Computed values

ordered In<sub>0.5</sub>Ga<sub>0.5</sub>P (Cm), at a pressure of 1.5 GPa | PBE+D3 | volume per atom 23.0 Å³ per atom
barium calcium rhenium hydride (BaCaRe<sub>2</sub>H<sub>18</sub>) (P-3m1), +1.2% uniaxial deformation along [0001] | PBE | reciprocal of the direction-averaged inverse hole effective mass 0.670 mₑ | strain-induced change in total energy 0.103 meV/atom | uniaxial stress σ (positive in tension) 0.796 GPa
InGaSe2 (R3m) | PBEsol+D3 (remark: without LO-TO splitting) | highest-frequency Γ mode without LO–TO splitting 275 1/cm
HfSSe, ultrathin sheet | LAK | calculated E<sub>gap</sub> 1.53 eV
calcium titanium tin oxide (Ca<sub>2</sub>TiSnO<sub>6</sub>) (P4/mmm), at a pressure of 3 GPa | r2SCAN | volume strain ε<sub>V</sub> -1.579 %
sodium zinc oxide (NaZnO<sub>4</sub>) (P2/m), +1.5% uniaxial deformation along [010] | PBEsol | cell length a 3.933 Å | lattice parameter b 3.214 Å | c 5.110 Å | density ρ 3.919 g/cm³ | mean NN distance 1.670 Å | distance from zinc to the closest atom in its first coordination shell 2.091 Å
GaAlNP (P3m1), +2.4% uniaxial strain along [11-20] | PBEsol | lowest optical phonon frequency at Γ (imaginary shown as negative) 108.3 1/cm
Mo3Ir3Ge2Si (P-6) | PET-OMat-S (machine-learned potential) | lowest optical phonon frequency at Γ (imaginary shown as negative) 55.70 1/cm
barium cadmium fluoride (BaCdF<sub>4</sub>) (R-3m) | PBEsol | conduction-band effective mass 0.53 mₑ
TaCu intermetallic (R-3m) | LDA | electronic DOS in a window of about ±0.2 eV centered on the Fermi energy 0.765 states/eV per atom
NbWCaKO6 (F-43m, #216), pressurized to 5 GPa | r2SCAN | cell length a 7.876 Å | density ρ 6.145 g/cm³ | mean NN distance 2.119 Å | distance from tungsten to the closest atom in its first coordination shell 1.948 Å | largest W–ligand distance in the first coordination shell 1.948 Å | volume strain ε<sub>V</sub> -2.284 %
PdTeSe (P2<sub>1</sub>/c), +1.6% uniaxial deformation along [001] | PBE | cell length a 6.615 Å | lattice parameter b 6.362 Å | c 6.601 Å | density ρ 7.484 g/cm³ | mean NN distance 2.602 Å | distance from tellurium to the closest atom in its first coordination shell 2.689 Å
HfTiSi2 (P21/m) | PBEsol | distance from titanium to the closest atom in its first coordination shell 2.578 Å | largest Ti–ligand distance in the first coordination shell 2.814 Å
manganese platinum arsenide (MnPtAs) (F-43m) | PBEsol | c<sub>12</sub> 134.5 GPa | c<sub>44</sub> 27.65 GPa | maximum atom-resolved spin moment 3.734 μ_B | Poisson's ratio (Voigt–Reuss–Hill average) 0.438 | isotropic aggregate V<sub>P</sub> 3.995 km s⁻¹ | S-wave velocity of the polycrystalline material 1.331 km s⁻¹
bismuth arsenide (Bi<sub>7</sub>As<sub>3</sub>) (Cm), (010) in-plane biaxial strain of -2% | PBE | volume per atom 31.7 Å³ per atom
ordered Hg<sub>0.25</sub>Zn<sub>0.75</sub>S (P3m1), (0001) in-plane biaxial strain of +0.75% | Stillinger-Weber (force field) | strain-induced change in total energy 0.912 meV/atom | half-trace of the in-plane stress tensor (compression negative) 0.936 GPa
rubidium carbide (RbC<sub>8</sub>) (P6/mmm) | PBE+D3 | electronic DOS in a window of about ±0.2 eV centered on the Fermi energy 0.237 states/eV per atom | isotropic shear modulus μ (Hill approximation) 67.27 GPa | Hill Young's modulus E<sub>H</sub> 162.6 GPa | c<sub>11</sub> 585.8 GPa | c<sub>12</sub> 77.17 GPa | c<sub>13</sub> 13.33 GPa
BaMgC2O6 (R-3m), +2.25% biaxial strain in the (10-10) plane | PBE | lowest optical phonon frequency at Γ (imaginary shown as negative) -95.63 1/cm | average electronic part of the relative permittivity 2.743 | static refractive index n(0) averaged over directions 1.656 [experiment: unstrained BaMgC2O6 (R-3m): refractive index = 1.694 (at 589 nm, in the basal plane, 298 K, immersion)]
TiSiC2 (P3m1), +2.4% biaxial strain in the (0001) plane | RPBE | calculated E<sub>gap</sub> 1.18 eV
hafnium tantalum titanium silicide (HfTaTi<sub>6</sub>Si<sub>8</sub>) (Pmm2) | r2SCAN | density ρ 6.043 g/cm³ | mean NN distance 2.622 Å | cell length a 3.633 Å | lattice parameter b 7.610 Å | c 8.661 Å | mean bond length between the Hf site and its 12 nearest neighbours 2.825 Å
ZrSiO<sub>4</sub> (I4<sub>1</sub>/amd), -1.5% uniaxial deformation along [110] | PET-MAD-S 1.6 (machine-learned potential) | volume per atom 10.9 Å³ per atom [experiment: unstrained ZrSiO4 (I41/amd): volume = 10.94 Å³/atom (diffraction)]
ordered Ge<sub>0.3</sub>Si<sub>0.7</sub> (Imm2) | GFN1-xTB (tight binding) | conduction-band effective mass 0.32 mₑ
ordered RuGe<sub>0.75</sub>Si<sub>0.25</sub> (R3), (0001) in-plane biaxial strain of -1.5% | SCAN | calculated E<sub>gap</sub> 0.21 eV
indium gallium aluminum phosphide (In<sub>3</sub>Ga<sub>2</sub>AlP<sub>6</sub>) (P3m1), +2.4% (0001) biaxial strain, out-of-plane dimension fixed | PET-MAD-S 1.6+D3(BJ) (machine-learned potential) | strain-induced change in total energy 13.61 meV/atom | half-trace of the in-plane stress tensor (compression negative) 3.839 GPa
NbHfCN (R3m), (0001) in-plane biaxial strain of +3% | PBEsol | volume per atom 11.7 Å³ per atom
ordered Ta<sub>0.4</sub>Nb<sub>0.6</sub>N (P-6m2), (0001) in-plane biaxial strain of -0.75% | PBE (remark: doubtful) | electronic DOS in a window of about ±0.2 eV centered on the Fermi energy 0.065 states/eV per atom
Th<sub>2</sub>SbN<sub>2</sub> (I4/mmm), (001) in-plane biaxial strain of -1% | r2SCAN | calculated E<sub>gap</sub> 0.00 eV
magnesium cadmium zinc oxide (Mg<sub>2</sub>CdZnO<sub>4</sub>) (P4mm) | PBE+D2 | volume per atom 10.8 Å³ per atom
2H-Au, (11-20) in-plane biaxial strain of +1% | LDA | electronic DOS in a window of about ±0.2 eV centered on the Fermi energy 0.312 states/eV per atom
chromium bromide (CrBr<sub>3</sub>), ultrathin sheet | LDA | E<sub>vac</sub> − E<sub>VBM</sub> 6.28 eV
Mg<sub>4</sub>GeSiO<sub>8</sub> (P3m1) | SevenNet-l3i5 (machine-learned potential) (remark: without LO-TO splitting) | highest-frequency Γ mode without LO–TO splitting 911 1/cm
Ga<sub>2</sub>In<sub>5</sub>SbAs<sub>6</sub> (R3m) | GFN1-xTB (tight binding) | volume per atom 27.3 Å³ per atom